Computed values

Rh-Sn compound RhSn [C2/m]
functional: WC
reflectance at 589 nm: 53.26 %
refractive index at 589 nm: 3.210
extinction coefficient at 589 nm: 3.122
refractive index at 193 nm: 1.483
extinction coefficient at 193 nm: 2.512

vanadium ruthenium silicide (V5RuSi2) [P-4m2]
functional: r2SCAN-L
remark: doubtful: it includes the strain energy of another functional's geometry
formation energy: -0.55 eV per atom

Al4As5In2Sb [P3m1]
functional: HSE06
calculated smallest direct gap: 1.048 eV

SrMgO4 [C2], +1% biaxial strain in the (100) plane
functional: MACE-MPA-0 (machine-learned potential)
energy relative to the unstrained cell: 1.277 meV/atom
mean in-plane stress, positive in tension: 1.593 GPa

Rh-Pt compound RhPt5 [Cmmm]
functional: r2SCAN+SOC
formation energy: -0.01 eV per atom

hexagonal CdS
functional: PBEsol
volume: 24.8 Å³ per atom
expt.: volume = 25.12 Å³/atom (diffraction)

Ge [C2/m]
functional: r2SCAN0
volume: 23.3 Å³ per atom
expt.: Ge (Fd-3m): volume = 22.64 Å³/atom (298 K, diffraction)

cesium lead iodide (CsPbI3) [Cmcm], -0.8% biaxial strain in the (001) plane
functional: B3LYP
onset of strong absorption (10 per μm): 3.682 eV
reflectance at 589 nm: 14.44 %
refractive index at 589 nm: 2.226
extinction coefficient at 589 nm: 0.000
refractive index at 193 nm: 1.168
extinction coefficient at 193 nm: 1.138
expt.: unstrained CsPbI3 (phase not stated): refractive index = 2.46 (at 435 nm)

tin oxide (SnO2) [Pbca]
functional: DD-PBE0
calculated band gap: 3.48 eV
expt.: SnO2 (rutile, P42/mnm): band gap = 3.5 eV

α-cristobalite GeO2 [P41212]
functional: PBEsol
volume: 14.9 Å³ per atom
expt.: GeO2 (P42/mnm): volume = 9.26 Å³/atom (diffraction)

Co-Pt-Cu compound Co2PtCu [P4mm]
functional: WC
net magnetic moment: 0.89 μB per atom

calcium manganese iodide (Ca2MnI6) [P-31m]
functional: r2SCAN+rVV10
net magnetic moment: 0.56 μB per atom

Ba-Ag-Pd compound BaAg2Pd [Cmcm], +1.6% biaxial strain in the (100) plane
functional: HSE06
density of states within about 0.2 eV of the Fermi level: 0.284 states/eV per atom

barium indium telluride (Ba2InTe4) [P2_1/m]
functional: r²SCAN
lattice constant a: 8.370 Å
lattice constant b: 6.834 Å
lattice constant c: 9.963 Å
density: 5.496 g/cm³
mean distance to the nearest neighbour: 3.004 Å
β of the conventional cell: 107.4 °

Al4C4Si [P6_3mc], -3% biaxial strain in the (0001) plane
functional: HSE06
lattice constant a: 3.171 Å
lattice constant c: 21.86 Å
density: 3.212 g/cm³
mean distance to the nearest neighbour: 1.910 Å
shortest distance from Al to its first shell of neighbours: 1.865 Å
longest distance from Al to its first shell of neighbours: 2.096 Å
expt.: unstrained Al4C4Si (hexagonal, P63mc): density = 3.03 g/cm³; unstrained Al4C4Si (hexagonal, P63mc): a = 3.28, c = 21.7 Å (X-ray diffraction)

Ta-W-Co-Cu compound TaWCo3Cu [R3m]
functional: PBEsol+DMFT
largest instantaneous moment of a d shell: 1.536 μB